* Ta2Pt3S8 (space group Pbam): the study of doping limits (r2SCAN+rVV10, against HSE06's band edges) n-type dopability limit below the conduction-band minimum (CBM) -0.88 eV, p-type Fermi level limit above Ev -0.38 eV, doping limit (lesser of n-type and p-type) -0.88 eV
* AgBi3 (space group Imm2), (051) surface: r2SCAN+D4 γ_surf 0.4 J m⁻²
* NaAuSn (space group Pnma): r²SCAN enthalpy of formation -0.4 eV/atom
* CuAlSnS4 (011) surface (space group Imma): r2SCAN+rVV10 (remark: may be polar) γ_surf 0.7 J m⁻²
* YSbSe3 (space group Pnma): r2SCAN+D4 net magnetic moment μ 0.0 μ_B/atom
* Zr4Ga3Ge (space group Pmm2): r²SCAN D_calc 7.04 g/cm^3, energy relative to the most stable decomposition products -1 meV/atom, cohesive energy Ec 5.19 eV/atom, density of states at the Fermi energy 0.48 per eV per atom
* 1T-PtSe2: optB86b-vdW calculated band-gap energy 0.0 eV; vs observed: PtSe2 (1T, P-3m1): band gap = 0.62 eV (film, bilayer, scanning tunneling spectroscopy)
* BaTiTeO6 (space group P312): r²SCAN enthalpy of formation -2.5 eV/atom
* Zr5AlSb3 (0001) surface (space group P6_3/mcm): r²SCAN E_vac − EF 3.5 eV
* CaPd4Sn2 (space group P4_2/mnm): r²SCAN D_calc 8.56 g/cm^3, energy relative to the most stable decomposition products 61 meV/atom, cohesive energy Ec 4.18 eV/atom, density of states at the Fermi energy 0.52 per eV per atom
* Cu3PSe4 (space group Pmn21): DD-r2SCANH with spin-orbit coupling calculated band-gap energy 0.8 eV; vs observed: optical gap = 1.4 eV (at room temperature, by diffuse reflectance, on a powder)
* Pa3Ni4Si4 (space group Immm): r²SCAN D_calc 9.63 g/cm^3, energy relative to the most stable decomposition products -11 meV/atom, cohesive energy Ec 5.89 eV/atom, density of states at the Fermi energy 0.76 per eV per atom
* NaCuTe (space group P4/nmm): r2SCAN+rVV10 atomic volume 22 Å3/atom; vs observed: volume = 22.73 Å³/atom (diffraction)
* CdCl2 (space group R-3m): r2SCAN+rVV10 enthalpy of formation -1.4 eV/atom; vs observed: formation enthalpy = -391.5 kJ/mol (298 K)
* Ba4Mn3O10 (space group Cmce): r²SCAN degree of elongation of the equilibrium particle shape 1.01, equilibrium morphology flatness 1.2, percentage of total facet area from the dominant form in the equilibrium morphology 42 %, weighted surface energy of the Wulff shape 0.86 J m⁻², formation energy ΔEf for a 5 nm crystallite -2.568 eV/atom, Wadell sphericity of the Wulff polyhedron 0.89
* β-MoTe2 (001) surface: r2SCAN+D4 γ_surf 0.1 J m⁻²
* LiSiF5 (110) surface (space group C2/c): r2SCAN+rVV10 γ_surf 0.3 J m⁻²
* CaLaN (space group P4/nmm): r²SCAN surface energy of the most stable facet and termination in the N-rich limit 0.41 J m⁻², work function of the most stable termination of the lowest-energy surface in the N-rich limit 2.78 eV
* Ba3Nb4O12 (space group P4/mmm), ion: Cu, by: interstitial, directions: 1: HSE06 (on a learned potential's structures, which DFT didn't relax again where its forces were small, with any size correction from that potential's own relaxations, and in HSE06's lattice) (remark: here with no correction for the supercell's size) HSE06-calculated migration energy Em of Cu_i along the easiest route 0.268 eV
* Hf2GaO (space group P63/mmc): r²SCAN net magnetic moment μ 0.0 μ_B/atom
* Mn5GeSi2 (space group Cmcm): r²SCAN shear modulus of elasticity 81 GPa, Young's modulus E 205 GPa
* YAg40Sb7S32 (space group Cm): r2SCANh atomic volume 21 Å3/atom
* MgSiAsP (space group I212121), carriers: electrons: HSE06 me* (HSE06, lightest direction) 0.33 m₀, maximum eigenvalue of the electron effective mass tensor at the HSE06 level 0.38 m₀, assured DOS mass md* for electrons from HSE06 0.34 m₀, HSE06 Fermi surface complexity factor for electrons 1, assured Fermi surface complexity factor for electrons from HSE06 1, HSE06 minimum direct CB1–CB2 splitting near the CBM 1.08 eV
* ScAuGe (space group P6_3mc): PBEsol D_calc 9.57 g/cm^3, energy relative to the most stable decomposition products -41 meV/atom, density of states at the Fermi energy 0.21 per eV per atom
* Fe3Co4Ge (112) surface (space group P4/mmm): r²SCAN γ_surf 2.3 J m⁻²
* sinoite (Si2ON2), Li interstitial: r2SCAN, against HSE06's band edges donor ionisation energy (EC − ED) 1.16 eV, depth of the defect's deepest level from the nearer band edge 1.16 eV
* Ba3Mo2O7 (space group I4/mmm): HSE06 calculated direct gap Eg^dir 1.44 eV
* YCo8O4(PO4)3F4 (space group P1): r2SCAN+U calculated band-gap energy 0.9 eV
* Y3VO6 (21-31) surface (space group R-3): r2SCAN+U adsorption energy E_ads of NH3 on a surface metal or metalloid cation -1.13 eV
* sulvanite Cu3NbTe4 (space group P-43m): HSE06 calculated direct gap Eg^dir 1.07 eV, calculated Eg^SOC 0.28 eV
* CsYCdSe3 (space group Cmcm): r2SCAN+rVV10 atomic volume 31 Å3/atom; vs observed: volume = 30.91 Å³/atom (153 K, diffraction)
* Sc8C3N (space group R-3m), F interstitial: r²SCAN interstitial fluorine binding energy 5.91 eV, effective volume of one added fluorine atom -2.6 Å3, Δμ_tot of the cell upon incorporation of a single F atom 0.00 Bohr magnetons